First-principles data

DFT-PBEsol predicts that Na4Cr4PAs3 [Pmm2, no. 25] has an a-axis length of 4.039 Å, a lattice parameter b of 8.080 Å, a lattice constant c of 6.773 Å, a crystal density of 4.174 g/cm³, an average nearest-neighbor distance of 2.596 Å and a shortest bond length from Na to its first coordination sphere of 3.027 Å. DFT-r2SCAN gives KScPb2O6 [Amm2, no. 38] (at 10 GPa) an a-axis length of 8.267 Å, a lattice parameter b of 5.760 Å, a lattice constant c of 5.895 Å, a crystal density of 7.034 g/cm³, an average nearest-neighbor distance of 2.127 Å and a mean Pb-site bond distance (CN = 6) of 2.105 Å. DFT-PBE predicts that CaMgF4 [P4/mmm, no. 123] has an a-axis length of 3.704 Å, a lattice constant c of 5.317 Å, a crystal density of 3.196 g/cm³ and an average nearest-neighbor distance of 2.245 Å. PBE+D3(BJ) gives Hf2ZrSe6 [P-3m1] (-2% biaxial strain in the (0001) plane) an a-axis length of 3.650 Å, a lattice constant c of 18.32 Å, a crystal density of 7.244 g/cm³, an average nearest-neighbor distance of 2.660 Å, a shortest bond length from Se to its first coordination sphere of 2.657 Å and a longest center-to-vertex distance in the Se coordination polyhedron of 2.668 Å. DFT-PBE predicts that CaNi4O8 [R-3m, no. 166] (-1.2% biaxial strain in the (0001) plane) has an a-axis length of 5.671 Å, a lattice constant c of 16.87 Å, a crystal density of 4.272 g/cm³, an average nearest-neighbor distance of 1.939 Å, a shortest bond length from Ni to its first coordination sphere of 1.891 Å and a longest center-to-vertex distance in the Ni coordination polyhedron of 1.983 Å. DFT-PBE predicts that Pb2SeTe [R-3m, no. 166] has an a-axis length of 4.511 Å, a lattice constant c of 22.10 Å, a crystal density of 7.945 g/cm³ and an average nearest-neighbor distance of 3.157 Å. DFT (LDA) predicts that CoAl2 [Cmmm, no. 65] (at 5 GPa) has an a-axis length of 4.069 Å, a lattice parameter b of 12.09 Å, a lattice constant c of 2.898 Å, a crystal density of 5.261 g/cm³, an average nearest-neighbor distance of 2.429 Å and a shortest bond length from Co to its first coordination sphere of 2.411 Å. DFT-PBEsol predicts that GaAl3P3As [Cm, no. 8] (+2% biaxial strain in the (001) plane) has an a-axis length of 13.19 Å, a lattice parameter b of 3.978 Å, a lattice constant c of 6.668 Å, a crystal density of 3.080 g/cm³, an average nearest-neighbor distance of 2.390 Å and a shortest bond length from Al to its first coordination sphere of 2.367 Å. DFT-r2SCAN predicts that WTiS4 [Imma, no. 74] (at 15 GPa) has an a-axis length of 6.337 Å, a lattice parameter b of 6.619 Å, a lattice constant c of 9.113 Å, a crystal density of 6.255 g/cm³, an average nearest-neighbor distance of 2.363 Å and a shortest bond length from S to its first coordination sphere of 2.362 Å. DFT-PBE gives Pr2Mn17C2 [C2/m] an a-axis length of 9.626 Å, a lattice parameter b of 8.740 Å, a lattice constant c of 6.472 Å and a lattice parameter β (conventional cell) of 98.30 °. DFT-PBEsol predicts that Ba2ZrS4 [I4/mmm, no. 139] (-1% biaxial strain in the (001) plane) has an a-axis length of 4.885 Å, a lattice constant c of 15.74 Å, a crystal density of 4.369 g/cm³, an average nearest-neighbor distance of 2.657 Å, a shortest bond length from Zr to its first coordination sphere of 2.442 Å and a longest center-to-vertex distance in the Zr coordination polyhedron of 2.572 Å. In experiments on unstrained Ba2ZrS4 (I4/mmm), a = 4.854, c = 15.911 Å (single crystal, 100 K, single-crystal X-ray diffraction). DFT-PBEsol predicts that CsCl-type ScAg has an a-axis length of 3.385 Å, a crystal density of 6.545 g/cm³ and an average nearest-neighbor distance of 2.931 Å. When ScAg (Pm-3m) is measured, a = 3.412 Å (experimental lattice constant quoted from earlier work). DFT-PBE predicts that Cs2CuAlI6 [Fm-3m] has an a-axis length of 11.52 Å, a crystal density of 4.855 g/cm³ and an average nearest-neighbor distance of 3.095 Å. PBE+U predicts that CdNi2Zn7O10 [P3m1, no. 156] has an a-axis length of 3.306 Å and a lattice constant c of 26.73 Å. DFT-r2SCAN predicts that InGa [Aem2, no. 39] (-1.2% uniaxial strain along [001]) has an a-axis length of 9.777 Å, a lattice parameter b of 4.928 Å, a lattice constant c of 7.946 Å, a crystal density of 6.404 g/cm³, an average nearest-neighbor distance of 2.678 Å and a shortest bond length from In to its first coordination sphere of 2.805 Å. DFT-PBEsol predicts that HfSn3S8 [P4/mmm, no. 123] (at 5 GPa) has an a-axis length of 4.291 Å, a lattice constant c of 12.99 Å, a crystal density of 5.490 g/cm³, an average nearest-neighbor distance of 2.670 Å and a mean Sn-site bond distance (CN = 8) of 2.721 Å. DFT-r2SCAN gives W2MoSi6 [C2/m, no. 12] (+1% biaxial strain in the (010) plane) an a-axis length of 8.527 Å, a lattice parameter b of 3.192 Å, a lattice constant c of 9.728 Å, a crystal density of 8.574 g/cm³, an average nearest-neighbor distance of 2.604 Å and a shortest bond length from Si to its first coordination sphere of 2.596 Å. DFT-PBE gives CaZrGa2Pb2 [Amm2, no. 38] an a-axis length of 4.323 Å, a lattice parameter b of 4.383 Å, a lattice constant c of 16.17 Å, a crystal density of 7.425 g/cm³ and an average nearest-neighbor distance of 2.940 Å. DFT-PBE gives RuCo3Si4 [R3] an a-axis length of 6.382 Å, a lattice constant c of 7.871 Å, a crystal density of 7.002 g/cm³, an average nearest-neighbor distance of 2.324 Å, a shortest bond length from Ru to its first coordination sphere of 2.381 Å and a longest center-to-vertex distance in the Ru coordination polyhedron of 2.814 Å. PBE+D3(BJ) predicts that Mo4SSe7 [Cm] (at 2 GPa) has an a-axis length of 25.41 Å, a lattice parameter b of 3.240 Å, a lattice constant c of 5.609 Å, a crystal density of 7.143 g/cm³, an average nearest-neighbor distance of 2.487 Å and a shortest bond length from S to its first coordination sphere of 2.396 Å. DFT-PBEsol gives ZnSnN2 [P-6m2] (+2% uniaxial strain along [1-100]) an a-axis length of 3.676 Å, a lattice constant c of 4.468 Å, a crystal density of 6.840 g/cm³, an average nearest-neighbor distance of 2.104 Å, a shortest bond length from Zn to its first coordination sphere of 2.105 Å and a longest center-to-vertex distance in the Zn coordination polyhedron of 2.234 Å. PBE+D3(BJ) predicts that TaW3S7Se [P3m1, no. 156] has an a-axis length of 3.205 Å, a lattice constant c of 24.30 Å, a crystal density of 7.957 g/cm³, an average nearest-neighbor distance of 2.433 Å, a shortest bond length from Ta to its first coordination sphere of 2.446 Å and a longest center-to-vertex distance in the Ta coordination polyhedron of 2.448 Å. DFT-r2SCAN gives AuNaTe4 [P2/c] (at 8 GPa) an a-axis length of 8.850 Å, a lattice parameter b of 4.218 Å, a lattice constant c of 9.920 Å, a crystal density of 7.691 g/cm³, an average nearest-neighbor distance of 2.694 Å and a shortest bond length from Te to its first coordination sphere of 2.638 Å. DFT-PBEsol gives Ta2MoVC4 [R-3m, no. 166] (+1.5% biaxial strain in the (0001) plane) an a-axis length of 3.131 Å, a lattice constant c of 29.54 Å, a crystal density of 11.06 g/cm³, an average nearest-neighbor distance of 2.176 Å, a shortest bond length from C to its first coordination sphere of 2.144 Å and a longest center-to-vertex distance in the C coordination polyhedron of 2.215 Å.